First-principles data

Calculations on Ba3GaO in Pm-3m with MACE-MPA-0 (machine-learned potential) yield a mean atomic volume of 32.7 Å³ per atom.

With PET-MAD-S 1.6 (machine-learned potential), we obtain for GeGa4STe6 in P-3m1 (remark: doubtful: it includes the strain energy of another functional's geometry) a formation energy per atom of -0.22 eV/atom.

With PBEsol, we obtain for CaZnOTe in P63mc a formation energy per atom of -1.62 eV/atom.

Calculations on Co2O3 in Ia-3 with r²SCAN yield an isotropic Poisson ratio (VRH) of 0.268, a polycrystalline longitudinal elastic wave velocity v_l of 8.443 km s⁻¹, a speed of sound (shear waves, polycrystal) of 4.757 km s⁻¹ and a Θ_D (elastic) of 766.3 K.

With r²SCAN+rVV10, we obtain for Sc₂Te in P3̄m1 (fixed Sc₂Se cell) a D(E) averaged from about 0.2 eV below to about 0.2 eV above E_F of 0.937 states/eV per atom.

Calculations on CuSnZr₆ in Pm3̄ (uniaxially strained by +2% along [111]) with PBEsol yield a D(E) averaged from about 0.2 eV below to about 0.2 eV above E_F of 0.696 states/eV per atom, a strain energy per atom of 2.775 meV atom⁻¹ and a uniaxial stress σ (positive in tension) of 2.358 GPa.

With r²SCAN, we obtain for Ti3C2Si in P63/mmc (at 3 GPa) a D(E) averaged from about 0.4 eV below to about 0.4 eV above E_F of 0.297 states/eV per atom.

Calculations on Co₇Pd₂ in P6̄2m with r²SCAN yield a bulk elastic modulus of 204 GPa.

Calculations on Fe₆GaTl in P4/mmm (+1.5% biaxial strain in (001), no Poisson relaxation) with PBEsol yield a strain energy per atom of 6.149 meV atom⁻¹ and a mean in-plane stress (negative in compression) of 5.298 GPa.

With PBEsol, we obtain for Ag₂Li in Fd3̄m an isotropic Poisson ratio (VRH) of 0.314, a polycrystalline longitudinal elastic wave velocity v_l of 3.971 km s⁻¹, a speed of sound (shear waves, polycrystal) of 2.068 km s⁻¹ and a Θ_D (elastic) of 259.6 K.

Calculations on Al₄FeIr₂ in I4/mmm (fixed FeCo₂Al₄ cell) with WC yield a D(E) averaged from about 0.2 eV below to about 0.2 eV above E_F of 0.243 states/eV per atom and a largest local magnetic moment (spin contribution) of 0.000 μ_B.

With r²SCAN+rVV10, we obtain for C14 Laves phase Cr₂Ti (under 6 GPa) a D(E) averaged from about 0.4 eV below to about 0.4 eV above E_F of 0.645 states/eV per atom.

Calculations on Ni3Au4 in I4/mmm (+1.2% uniaxial strain along [100]) with r²SCAN yield a D(E) averaged from about 0.2 eV below to about 0.2 eV above E_F of 0.749 states/eV per atom, a spin polarization P close to the Fermi level of -30.08 % and a largest local magnetic moment (spin contribution) of 0.653 μ_B.

Calculations on WTeO6 in Cmmm (-0.8% biaxial strain in the (100) plane) with r²SCAN (remark: doubtful) yield a hole conductivity effective mass (directional harmonic mean) of 1.645 m_e.

With HSE06, we obtain for CuS in F-43m (remark: doubtful: it includes the strain energy of another functional's geometry) a formation energy per atom of -0.08 eV/atom. In experiments on CuS (covellite, P63/mmc), the formation enthalpy is -53.1 kJ/mol (298.15 K).

With PET-OMat-S+D3(BJ) (machine-learned potential), we obtain for Hf₃S₇SeSn in P3m1 an elastic stiffness c44 of 13.01 GPa and an isotropic Poisson ratio (VRH) of 0.229.

With PBEsol, we obtain for FeGaMnV in P4̄3m a mass density of 8.365 g/cm^3, an avg. NN distance r_NN of 2.453 angstrom and a lattice parameter a of 5.685 angstrom.

Calculations on Mg₅Se₃Te₃Zn in P3m1 with HSE06 yield a calculated bandgap energy of 2.54 eV.

Calculations on AlZn₂Zr₅ in I4/mmm with HSE06 yield an elastic stiffness c33 of 112.7 GPa, an elastic stiffness c44 of 74.02 GPa, an isotropic Poisson ratio (VRH) of 0.331, a polycrystalline longitudinal elastic wave velocity v_l of 4.865 km s⁻¹, a speed of sound (shear waves, polycrystal) of 2.443 km s⁻¹ and a Θ_D (elastic) of 301.7 K.

Calculations on FeCo3Ge in Cmcm (at 6 GPa) with r²SCAN yield a lattice parameter a of 3.963 angstrom, a b of 14.15 angstrom, a cell length c of 3.967 angstrom, a mass density of 9.111 g/cm^3, an avg. NN distance r_NN of 2.421 angstrom and a shortest Ge–neighbor distance in the first coordination shell of 2.430 angstrom.

Calculations on N₃W₄ in Cmmm with r²SCAN-L yield a D(E) averaged from about 0.2 eV below to about 0.2 eV above E_F of 0.369 states/eV per atom.

With r²SCAN, we obtain for N₆Sc₈Zr in R3̄ a D(E) averaged from about 0.4 eV below to about 0.4 eV above E_F of 0.357 states/eV per atom.

With r²SCAN, we obtain for MoN₄Na₂Si in I4̄ (+3% equibiaxial strain in (001)) a strain energy per atom of 8.455 meV atom⁻¹ and a mean in-plane stress (negative in compression) of 3.281 GPa.

Calculations on ScMn2Al4 in I4/mmm (on the lattice of ScMn2Ga4) with HISS yield a D(E) averaged from about 0.2 eV below to about 0.2 eV above E_F of 0.376 states/eV per atom, a spin polarization P close to the Fermi level of -18.07 % and a largest local magnetic moment (spin contribution) of 4.083 μ_B.

With HSE06, we obtain for OsRb₃S₄ in I4/mmm (remark: doubtful) a calculated bandgap energy of 0.26 eV.

Calculations on AgAuBi₂Sr₂ in P4̄m2 with PET-OMat-S (machine-learned potential) yield a modulus of rigidity (Hill average) of 18.58 GPa, an isotropic Young's modulus in the Voigt–Reuss–Hill (VRH) scheme of 48.63 GPa, an elastic stiffness c11 of 67.72 GPa, an elastic stiffness c12 of 31.23 GPa, an elastic stiffness c13 of 28.21 GPa and an elastic stiffness c33 of 70.38 GPa.

Calculations on Ta₃Ti₂W₃ in Immm (uniaxially strained by +0.8% along [001]) with EAM (force field) yield a mean atomic volume of 17.1 Å³ per atom.

With MACE-MPA-0 (machine-learned potential), we obtain for L12 FePt3 in Pm-3m (-0.8% uniaxial strain along [111]) (remark: not the ground state) a mean atomic volume of 14.9 Å³ per atom. In experiments on unstrained FePt3 (Pm-3m), the volume is 14.42 Å³/atom (diffraction).

Calculations on Ru₆SnZn₅ in Cmmm with PBEsol yield a mean atomic volume of 13.8 Å³ per atom.

With PBEsol, we obtain for Pt₃SnZn₂ in P3̄m1 a formation energy per atom of -0.41 eV/atom.

With HSEsol, we obtain for C₉H₁₁NS₃ in P1 an electron effective mass of 3.04 m_e.

Calculations on SnSi9C2 in P3m1 with r²SCAN+rVV10 yield a formation energy per atom of 0.65 eV/atom.